When rhombohedral I1 Mg2 P1 in No. 160 is calculated with r²SCAN+D3(BJ), the electron effective mass m* is 0.22 m0.
When RuCu in P4/mmm is calculated with PBEsol, the lowest optical phonon frequency at Γ (imaginary shown as negative) is 164.1 cm^-1.
We ran PW91 on orthorhombic Co1 P4 in No. 71 and found that its density of states within about 0.2 eV of the Fermi energy is 0.462 states/eV per atom.
We ran LAK on Mn2FePd3 in Pmmm (remark: not the ground state; doubtful: it includes the strain energy of another functional's geometry) and found that its enthalpy of formation is -0.23 eV/atom.
When tetragonal Al1 Cu1 Ti2 in No. 99 (keeping the Ti$_{2}$CoCu lattice) is calculated with PBEsol, the ρ$_{0λ}$ within the basal plane is 10.36 10⁻¹⁶ Ω m² and the ρλ product along [001] is 9.409 10⁻¹⁶ Ω m².
When monoclinic Mo3 N8 Ta4 W1 in No. 12 ((010) in-plane biaxial strain of +2.25%, no out-of-plane cell relaxation) is calculated with r²SCAN, the density of states within about 0.4 eV of the Fermi energy is 0.417 states/eV per atom, the energy difference ΔE with respect to the unstrained lattice is 27.19 meV per atom and the avg. in-plane stress (+ = tension) is 17.82 GPa.
In experiments on Ti (Im-3m), the volume is 17.68 Å³/atom (298 K, diffraction). We ran PBE+SOC on cubic Ti in No. 229 and found that its cell volume per atom is 17.2 Å³ per atom.
When monoclinic Al1 N3 Sc2 in No. 15 ((100) biaxial strain, ε = +0.5%) is calculated with PBEsol, the calculated energy band gap is 0.43 eV.
We ran MEAM (force field) on alpha-Zr and found that its structural energy difference ΔE relative to the bcc phase is -18.93 meV per atom.
When tetragonal La1 Nb1 O8 Si2 in No. 119 is calculated with PBEsol (remark: doubtful), the electron effective mass m* is 5.66 m0.
When monoclinic As2 Sb2 Se1 Te5 in No. 8 is calculated with PET-OMAD-S (machine-learned potential), the cell volume per atom is 28.3 Å³ per atom.
We ran PBEsol on InBNP in P3m1 and found that its enthalpy of formation is -0.20 eV/atom.
We ran PBEsol on trigonal C7 Ge1 Si7 Sn1 in No. 156 (-0.5% [0001] uniaxial strain) and found that its cell volume per atom is 11.9 Å³ per atom.
We ran HSE06 on trigonal Gd1 O3 Y1 in No. 156 (keeping the LaYO$_{3}$ lattice) and found that its net spin moment is 1.40 μ_B/atom.
We ran PET-OMat-S (machine-learned potential) on orthorhombic S3 Se1 Sn2 in No. 44 ((001) biaxial strain, ε = +0.75%) and found that its cell volume per atom is 25.4 Å³ per atom.
We ran PET-MAD-S 1.6 (machine-learned potential) on Cd4Se3Te in Pmm2 and found that its G$_{VRH}$ is 14.47 GPa, its modulus of elasticity (Hill average) is 39.12 GPa, its isotropic Poisson ratio (VRH) is 0.352, its longitudinal sound speed in the polycrystalline material is 3.376 km s⁻¹, its transverse acoustic velocity v$_{T}$ in polycrystalline form is 1.613 km s⁻¹ and its Debye temperature (elastic) is 173.1 K.
When BiTe in R-3m (+0.5% biaxial strain in the (0001) plane) is calculated with PBE, the calculated energy band gap is 0.00 eV.
When Al0.5In0.5N (alloy, wurtzite, P63mc) is measured, the optical gap is 2.56 eV (film, sputtered on sapphire, degenerate n-type 10^20-10^21 cm-3, Burstein-Moss shifted). We ran PBE on trigonal Al1 In1 N2 in No. 156 ((0001) biaxial strain, ε = +1.5%) and found that its calculated energy band gap is 1.13 eV.
Measurements on Hf1 O4 Si1 (I41/amd) find a highest zone-centre phonon of 1018 cm⁻¹ (Raman spectroscopy). We ran PBE on cubic Hf1 O4 Si1 in No. 216 (remark: without LO-TO splitting) and found that its highest Γ-point phonon frequency is 1055 cm^-1.
We ran PBE on monoclinic Co1 Fe3 Ni8 in No. 10 ((010) biaxial strain, ε = +1.5%) and found that its net spin moment is 1.25 μ_B/atom.
In the lab, unstrained ScPdSb (F-43m) shows a band gap of 0.23 eV. We ran GW (G0W0 from PBE) on half-Heusler ScPdSb ((110) biaxial strain, ε = +1.5%) and found that its calculated energy band gap is 0.31 eV.
When Re2S3Se in P3m1 is calculated with rev-vdW-DF2, the density of states within about 0.2 eV of the Fermi energy is 0.820 states/eV per atom, the spin polarization P close to the Fermi level is 7.48 % and the max. atomic spin moment m$_{s}$ is 0.172 μB.
When CsCu4Se3 in P4/mmm is calculated with LDA, the cell volume per atom is 19.5 Å³ per atom.
When monoclinic Ga1 In1 S1 Te1 in No. 6 is calculated with PBE, the cell volume per atom is 31.1 Å³ per atom.
Measurements on unstrained Mo3 P1 (I-42m) find a volume of 14.46 Å³/atom (173 K, diffraction). We ran r²SCAN on tetragonal Mo3 P1 in No. 121 ((001) biaxial strain, ε = -3.6%) and found that its cell volume per atom is 14.0 Å³ per atom.
We ran vdW-DF-C09 on trigonal Co1 Ni1 Ru1 Si6 in No. 156 (-1.5% [0001] uniaxial strain) and found that its density of states within about 0.2 eV of the Fermi energy is 0.370 states/eV per atom.
When Nb2CN in Imma is calculated with vdW-DF (remark: doubtful: it includes the strain energy of another functional's geometry), the enthalpy of formation is -0.93 eV/atom.
We ran PBEsol on monoclinic Hf1 O8 Ta3 in No. 12 (keeping the HfTi$_{3}$O$_{8}$ lattice) and found that its calculated energy band gap is 0.00 eV.
We ran PET-OMat-S (machine-learned potential) on monoclinic N4 W3 Zr1 in No. 12 and found that its enthalpy of formation is -0.39 eV/atom.
When rhombohedral Li1 N2 Ta1 in No. 166 is calculated with TPSS, the harmonic mean of the directional hole effective masses is 0.354 m0.
When orthorhombic Mo1 Se8 W3 in No. 25 ((010) biaxial strain, ε = -1%) is calculated with GFN1-xTB (tight binding), the energy difference ΔE with respect to the unstrained lattice is 2.214 meV per atom and the avg. in-plane stress (+ = tension) is -1.927 GPa.
We ran SevenNet-l3i5 (machine-learned potential) on hexagonal Bi1 Sb1 Zr6 in No. 187 (remark: without LO-TO splitting) and found that its highest Γ-point phonon frequency is 158 cm^-1.